First-principles data

HfAsTe (Immm) by r2SCAN → density 8.99 g cm⁻³, signed distance to the hull of all other phases (positive above) 19 meV per atom, cohesive energy 4.73 eV/atom, total DOS at the Fermi energy 0.12 per eV per atom
LuCuZn3Te5 (P3m1) by HSE06 → calculated E_gap 1.22 eV
NaU2Br6 (P-3) by r2SCAN+rVV10 → bulk modulus B0 37 GPa
Sm2Ti2O5S2 (I4/mmm) by PBE → density 5.25 g cm⁻³, signed distance to the hull of all other phases (positive above) -48 meV per atom
tetragonal strontium tungstate by r2SCANh → calculated smallest direct band-gap energy Eg,dir 5.90 eV, calculated fundamental gap including spin–orbit effects 5.85 eV, density 6.36 g cm⁻³, signed distance to the hull of all other phases (positive above) -123 meV per atom; vs measured: density = 6.354 g/cm³ (scheelite)
Y2Pd3Te3 (Cc) by HSE06 → calculated E_gap 1.10 eV
CaFeIO6 (P312) by r2SCAN → atomic volume 12.8 A^3/atom
Rb3Co2O5 (C2/m) by r2SCAN+U → calculated smallest direct band-gap energy Eg,dir 1.55 eV
K2BrCl (I41/amd) by HSEsol → formation energy -1.99 eV/atom
CsAgCd2Te3 (P42/mmc) by r2SCAN+rVV10 → magnetic moment 0.00 Bohr magnetons per atom
Sr2PtH6 (Cmce) by r2SCAN → atomic volume 12.1 A^3/atom
PuC (I4/mmm) by r2SCAN → formation energy -0.09 eV/atom; vs measured: PuC (face-centred cubic, Fm-3m): formation enthalpy = -50.2 kJ/mol (298 K)
Li2MnFe2O5 (P1) by r2SCAN → magnetic moment 0.00 Bohr magnetons per atom
BaB2O3F2 (P63cm) by r2SCAN → formation energy -3.18 eV/atom
CoPO4 (I-4) by r2SCAN → atomic volume 15.3 A^3/atom
TmPtTl (P-62m) by PBE → bulk modulus B0 98 GPa
TlSc2F7 (C2/m) by r2SCAN+rVV10 → formation energy -3.80 eV/atom
ditantalum hydride (Ta2H) (P42) by r2SCAN → formation energy -0.13 eV/atom; vs measured: Ta2H (phase not stated): formation enthalpy = -32.6 kJ/mol (single crystal, 298 K)
RbBiMgNiO6 (P312) by HSE06 → calculated smallest direct band-gap energy Eg,dir 3.44 eV
K2FeVF6 (Fm-3m) by r2SCAN (remark: the magnetic order is undecided) → magnetic moment 0.00 Bohr magnetons per atom
silver bismuth selenide (AgBiSe2) (P63mc) by r2SCAN+rVV10 → magnetic moment 0.00 Bohr magnetons per atom
LuFe2Co2 (I4/mmm) by PBE → formation energy -0.09 eV/atom
cesium zinc phosphate (CsZnPO4) (P-3) by r2SCAN → density 4.19 g cm⁻³, signed distance to the hull of all other phases (positive above) 12 meV per atom, cohesive energy 4.72 eV/atom
gamma-copper iodide (F-43m) by r2SCAN → atomic volume 27.3 A^3/atom; vs measured: volume = 29.08 Å³/atom (diffraction)